At the PBEsol level, Mn2SSe (R-3m) (+1.5% biaxial strain in the (0001) plane) shows a lowest zone-center optical phonon frequency (negative if imaginary) of 89.92 cm-1. At the PBE level, SnGeSe2 (Pmc21) (+1% uniaxial strain along [100]) shows a direction-averaged hole mass m_h (harmonic mean) of 0.354 m_e. At the PBE level, a sheet of CuSe shows a DOS within ~0.2 eV of E_F of 0.757 states/eV per atom. According to PBE, NaBa2LaTi4O12 (P4/mmm) has a lowest zone-center optical phonon frequency (negative if imaginary) of -180.5 cm-1. At the PBE level, Ag5CuSn2 (No. 25) (+1% uniaxial deformation along [010]) shows an atomic volume of 18.7 Å³/atom. Experiment gives CaSnO3 (Pm-3m) a volume of 12.28 Å³/atom (diffraction). At the LAK level, cubic perovskite CaSnO3 (Pm-3m) shows an atomic volume of 13.1 Å³/atom. According to PBE, NiAs-type MnSe (No. 194) (+1% [1-100] uniaxial strain, lateral dimensions fixed) has an average nearest-neighbour interatomic distance of 2.682 Å, a minimum first-shell distance around Se of 2.682 Å and a largest Se–ligand distance in the first coordination shell of 2.694 Å. At the PET-OMat-S (machine-learned potential) level, AuCu3-type YTl3 (No. 221) shows a formation energy from the elements of -0.27 eV per atom. Experiment gives Li6NBr3 (Fm-3m) at ambient pressure a volume of 17.59 Å³/atom (diffraction). At the PBEsol level, Li6NBr3 (Fm-3m) (at 16 GPa) shows an atomic volume of 13.0 Å³/atom. At the PBEsol level, IrNi3Ge2Si2 (No. 6) shows an atomic volume of 13.1 Å³/atom. According to LDA, PtAu (No. 123) has an atomic volume of 15.8 Å³/atom. At the GFN1-xTB (tight binding) level, NaAg3I4 (No. 215) shows a direction-averaged hole mass m_h (harmonic mean) of 0.729 m_e, a G_VRH of 6.88 GPa, an aggregate Young's modulus Y (VRH) of 19.34 GPa, an elastic stiffness constant C11 of 40.09 GPa and an elastic stiffness constant C12 of 30.92 GPa.